Computed values

HSEsol+SOC predicts that Sr$_4$CaO$_5$ in I4/m, tetragonal has a computed VBM–CBM gap of 4.75 eV.
r2SCAN gives BaSr$_2$Ca$_2$Te$_5$ in C2/m, monoclinic a mean atomic volume of 36.8 Å3/atom.
PBEsol gives SrYZn in P4/nmm, tetragonal a mean atomic volume of 30.9 Å3/atom.
AM05 gives BaPt$_2$B$_2$C in I4/mmm, tetragonal (remark: doubtful: it includes the strain energy of another functional's geometry) an E$_{form}$ of -0.36 eV per atom.
HSE06 predicts that Zr$_5$Mo in C2/m, monoclinic has a Debye temperature Θ$_D$ from the average sound velocity of 311.2 K.
PET-OMat-S (machine-learned potential) predicts that BaIr2As2 in I4/mmm has a C$_{44}$ of 25.82 GPa, an isotropic Poisson ratio (VRH) of 0.298, an isotropic aggregate V$_P$ of 3.614 km s⁻¹, a transverse acoustic velocity v$_T$ in polycrystalline form of 1.940 km s⁻¹ and a Debye temperature Θ$_D$ from the average sound velocity of 230.5 K. Experimentally, it has a Debye temperature of 202 K (polycrystal, calorimetric, T³ term of the heat capacity).
r2SCAN+rVV10 predicts that Ca$_3$Al$_4$Sn$_2$ in P$\bar{6}$2m, hexagonal has a mean atomic volume of 23.7 Å3/atom.
PET-MAD-S 1.6 (machine-learned potential) predicts that AlB$_4$N$_5$ in I$\bar{4}$m2, tetragonal (-1% uniaxial strain along [110]) has a κ$_l$,avg (300 K) of 277.9 W/(m·K), a 300 K lattice thermal conductivity (LTC) transverse to the c axis of 343.0 W/(m·K) and a Tr(κ$_L$)/3 at 300 K with zero isotopic mass variance of 330.3 W/(m·K).